First-principles data

* AsAu₂Ba₂Sn(112̄0) (P6̄m2), slab thickness = 4.6 Å: DFT-HSE06 (remark: doubtful: it includes the strain energy of another functional's geometry) surface energy per unit area 0.62 J/m2
* Cu₂HfS₂Se (P2₁/m): PET-MAD-S 1.6 (machine-learned potential) ΔHf -0.98 eV/atom
* MoSi₄Ti(001) (C2/m), slab thickness = 7.1 Å: HSE03 theoretical band gap 0.00 eV
* ordered In₀.₂Al₀.₈Sb(100) (I4̄m2), slab thickness = 6.6 Å: HISS+SOC electron affinity 4.70 eV
* SrPbHf2O6 (Amm2): DFT-HSE06 theoretical largest gap near EF 4.669 eV, theoretical E_gap (HOMO-LUMO) 4.669 eV
* AgFeZr₄ (P4/mcc): EAM (force field) (remark: doubtful: it relaxed to a cell whose proportions differ from the given one's by over 8%) C44 35.48 GPa, VRH Poisson's ratio 0.407, polycrystalline P-wave velocity 4.362 km s⁻¹, vt (polycrystal) 1.725 km s⁻¹, θD from elastic constants 214.9 K
* AlGa₂Zr₆(101̄0) (P6̄2m), slab thickness = 13.0 Å: DFT-PBEsol D(E) averaged from about 0.2 eV below to about 0.2 eV above EF 1.437 states/eV per atom
* FeCoGa (I4mm): DFT-r2SCAN (remark: doubtful) ΔHf -0.12 eV/atom
* BiO₃Y (Pna2₁): DFT-PBEsol conduction-band effective mass 1.44 m0
* InO₄Ta(001) (C2/m), slab thickness = 19.9 Å: r2SCAN+D3(BJ) ionization potential 8.49 eV
* 2H-S₂Ta: r2SCAN+D3(BJ) cell parameter a 3.318 Å, c lattice constant 12.10 Å [experimental value: a = 3.316, c = 12.07 Å]
* GeTe₃Ti, neutral Ti vacancy in a sheet, 30-atom cell, chemical potentials of the pure elements: DFT-r2SCAN (remark: doubtful: the cells may be in different spin or electronic states, so their differences needn't come from the stated change) E_form 2.36 eV